Calculated properties

[r2SCAN, for the best-conducting or the mean polarisation] ScRu6P4 (P-6m2), wavelength: 633, thickness: 10 (remark: above a zero of ε1 at 0.79 eV that is too damped to count): lowest plasmon energy for the electric field along the most conductive direction or averaged over directions = 9.66 eV
[DFT (r2SCAN)] ZrFe3 (R-3m), (11-23) surface: surface energy = 2.49 J m-2
[r2SCAN+rVV10] HoNiIn5 (P4/mmm): G = 31 GPa, elastic modulus (E) = 81 GPa
[DFT (r2SCAN)] Hf3CuSi3 (20-1) surface (C2/m): surface energy = 1.88 J m-2
[DFT (r2SCAN)] Ti3PbN (Cmcm), (011) surface: work function Φ = 3.73 eV
[AMSET (on r2SCAN's bands)] TlBiP2Se6 (P21/c): electron mobility in the photodiode = 1.8 cm2/V·s, μp in the photodiode = 1.3 cm2/V·s
[AMSET without the carriers' screening of phonons (r2SCAN's bands fitted to HSE06's, with spin-orbit coupling)] NaGaS2 (I-42d): relative contribution of polar optical phonons to hole scattering in the pure crystal at 600 K = 86 %, p-type power factor anisotropy at 600 K (AMSET, best-axis peak over worst-axis value at the same doping) = 1.1, maximum p-type power factor along the best axis at 600 K from AMSET = 1.7 μW/(cm K²), p-type conductivity at p = 10¹⁹ cm⁻³ and 600 K (AMSET) = 5 S/cm, AMSET-calculated mobility at 600 K for a hole concentration of 10¹⁹ cm⁻³ = 3 cm2/V·s
[r2SCAN+rVV10] Ho3GaS6 (Cmc21) (remark: 4f levels left out): computed band gap Eg = 2.45 eV [experimental value: band gap 3.03 eV (powder, optical absorption edge)]
[r2SCAN with the coupling to phonons] YMoB3 (P21/m): electronic heat capacity coefficient calculated with r2SCAN, after any correction for spin-orbit interaction = 2.71 mJ/(mol K²)
[DFT (PBEsol)] Ti2Ta2In (I4/mmm), wavelength: 555, thickness: 200: CIELAB b* = 8, C*ab = 9, total solar absorptance of a smooth, flat surface = 40 %, visible light transmittance of a film 200 nm thick = 0.00 %, energy width of the hyperbolic regime = 0.00 eV, polarization contrast in reflectance at 555 nm = 6 points
[GW (G₀W₀@r2SCAN)] Ca3Ga2P4 (C2/c), start: r²SCAN: computed band gap Eg = 2.01 eV
[DFT (r2SCAN)] Heusler ScCu2In (Fm-3m): net magnetic moment μ = 0.00 μ_B/atom
[DFT (r2SCAN)] YSc2O4 (023) surface (Cmcm): surface energy = 1.26 J m-2
[DFT (r2SCAN)] Cu2HgGeSeS3 (Cm), gap: own, wavelength: 589, thickness: 500: computed absorption onset relative to the band gap = 0.02 eV, computed Kane energy EP of the lowest direct interband transition = 2.40 eV, index of refraction at 589 nm = 3.30, refractive-index anisotropy at 589 nm = 0.149
[Boltzmann equation in r2SCAN] Y2FeCrO6 (P21/c), temperature: 300 (remark: without scattering by spins): mean κ_lat at T = 300 K obtained by solving the phonon Boltzmann equation with r2SCAN force constants = 6.56 W/m·K, smallest principal value of the lattice thermal conductivity tensor at 300 K from the Boltzmann transport equation with r²SCAN = 6.18 W/m·K, lattice thermal conductivity anisotropy ratio κ_max/κ_min at 300 K (BTE, r2SCAN) = 1.10
[r2SCAN0] DyAlO3 (Pnma) (remark: 4f levels left out): computed min. direct gap = 8.66 eV
[r2SCAN+rVV10 with independent particles and r2SCAN+rVV10's gap, at long wavelengths] BiGeTe3 (P-31m), gap: own, wavelength: 589, thickness: 500: index of refraction n(λ → ∞) at the independent-particle level = 4.08, independent-particle birefringence Δn in the long-wavelength limit = 0.176
[Boltzmann equation in r2SCAN, with Mg's mass set to 89] CuMgInTe3 (Cc), temperature: 300, grain: 20, mass of: Mg, mass: 89.0: mean LTC at 300 K and 20 nm grain size from BTE calculations with the r2SCAN meta-GGA after changing one element's atomic mass = 1.40 W/m·K
[DFT (r2SCAN)] Nd2PdGe3 (Pmm2): E_f = -0.90 eV/atom
[perturbation theory (r2SCAN)] olivine-type Ca2SiSe4: ε∞ (AMSET input) = 4.7
[hybrid DFT (HSE06)] BaCaMgP2 (Cmc21): computed min. direct gap = 2.06 eV, computed SOC-corrected band gap = 1.82 eV, density = 3.37 g/cc, decomposition energy ΔEd (compound minus competing phases) = 79 meV/atom
[DFT (r2SCAN)] TiFeSb (F-43m): cell volume per atom = 18.0 Å^3/atom
[r2SCAN+U] Mg2MnNb2O8 (C2/c): G = 64 GPa, elastic modulus (E) = 166 GPa
[hybrid DFT (HSE06)] TlPt2S3 (P-3m1): computed band gap Eg = 1.77 eV
[r2SCAN+rVV10] ordered Mg0.2Hg0.8S (I-4): E_f = -0.48 eV/atom
[r2SCAN with spin-orbit coupling, by independent particles and with the shift to G0W0's gap, at long wavelengths] In2TeSe (R3m), gap: G0W0, wavelength: 589, thickness: 500: n(0) (IPA, with SOC) = 2.86, long-wavelength birefringence in the independent-particle approximation with spin-orbit coupling = 0.196
[strained cells' levels (r2SCAN, without spin-orbit coupling)] LiCuGa2Te4 (I-4): conduction-band deformation potential = 4.2 eV
[time-dependent r2SCAN] ScIr2B2 (I4/mmm): main EELS peak energy (TDDFT) = 25.1 eV
[r2SCAN+rVV10] Bi2OS2 (001) surface (P4/nmm): surface energy = 0.30 J m-2
[r2SCAN+rVV10] Cu2ZnSiTe2Se2 (Fmm2), (100) surface: surface energy = 0.65 J m-2
[hybrid DFT (HSE06)] YScO3 (Pnma): computed band gap Eg = 6.33 eV [experimental value: YScO3 (phase not stated): band gap 5.8 eV (film, co-sputtered on Ge)]
[DFT (r2SCAN)] LiZnPS4 (I-4): cell volume per atom = 21.4 Å^3/atom [experimental value: volume 20.96 Å³/atom (diffraction)]